In the lab, bulk Ga0.5In0.5P (alloy, F-43m) shows a band gap of 1.9 eV (298 K, direct, random alloy (disordered Ga/In)). DFT-LDA gives the (11$\bar{2}$0) Ga1 In1 P2 surface (R$\bar{3}$m) (thickness t = 7.6 Å) a calculated band gap of 0.00 eV.
DFT (PBEsol) predicts that Ba4 S1 Te3 (Pm$\bar{3}$m) has a calculated band gap of 1.54 eV.
HSEsol gives Cd1 Hg1 S1 Se1 (R3m) a calculated band gap of 0.67 eV.
In experiments on bulk SnS (Pnma), the band gap is 1.01 eV (powder, diffuse reflectance spectroscopy). PBE0@PBE gives a (010) slab of tin monosulfide (SnS) (Pnma) (thickness t = 4.0 Å) a calculated band gap of 2.53 eV.
PBE0 predicts that diamond-cubic Ge (Fd-3m) has a calculated band gap of 0.65 eV.
DFT (PBE) predicts that the (010) Al6 As2 P1 Sb3 surface (Cm) (thickness t = 6.2 Å) has a calculated band gap of 0.00 eV.
RPBE+D3 gives As1 Be1 K4 P1 (R3m) a calculated band gap of 1.20 eV.
When Ta2O5 (phase not stated) is measured, the band gap is 4.0 eV (n-type). DFT (r2SCAN) gives Ta2O5 (Pbam) a calculated band gap of 3.56 eV.